Simulation summary

crystal, symmetry, system, functional, result, experiment
Pd2Pt2GeSi3, Pm, on the lattice of Ni2Pt2GeSi3, GGA-PBEsol, D(E) averaged from about 0.2 eV below to about 0.2 eV above EF 0.223 states/eV per atom, -
GeHfO4, Cmmm, -2.4% uniaxial strain along [001], GGA-PBE, mean atomic volume 11.3 A^3/atom, unstrained GeHfO4 (I41/a): volume = 10.34 Å³/atom (diffraction)
α-O4Sr2V, -, -, GGA-PBE, mean atomic volume 13.4 A^3/atom, volume = 13.22 Å³/atom (diffraction)
cadmium mercury zinc sulfide (CdHgZn2S4), #8, "-3.6% (010) biaxial strain, out-of-plane dimension fixed", GGA-PBE, mh* (harmonic average over directions) 0.349 m_e; ΔE vs. the undeformed cell 28.99 meV atom⁻¹; average in-plane stress (tensile positive) -5.721 GPa, -